CaC2-II was studied in r2SCAN, where its volume equals 16.1 Å³/atom. Experiment gives CaC2 (P-1) a volume of 16.32 Å³/atom (diffraction). Hg3S2Se [P63mc] (+2% biaxial strain in the (0001) plane) was studied in PET-OMat-S+D3(BJ) (machine-learned potential), where its energy relative to the unstrained cell equals 5.514 meV/atom and its mean in-plane stress, positive in tension equals 1.603 GPa. AuIn2 [Pnma] (+2% biaxial strain parallel to (010)) was studied in r2SCAN, where its mean in-plane stress, positive in tension equals 1.423 GPa. Hf2GaN [P63/mmc] was studied in HSE06 (remark: without LO-TO splitting), where its highest zone-center phonon equals 548 cm-1. TaNb2W5 [Cmmm] was studied in r2SCAN, where its formation energy equals -0.08 eV/atom. Within r2SCAN, NiAuPd3Ag [P-6m2] is found to have a magnetic moment of 0.20 μB/atom. BaIr [Cmcm] was studied in BLYP (remark: doubtful: it includes the strain energy of another functional's geometry), where its energy relative to the R-3m structure equals -37.56 meV/atom. Within r2SCAN, LaTaO4 [Pbca] (-1.2% biaxial strain parallel to (001)) is found to have a hole mass (harmonic mean over directions) of 0.933 m_e, an energy relative to the unstrained cell of 4.228 meV/atom and a mean in-plane stress, positive in tension of -4.157 GPa.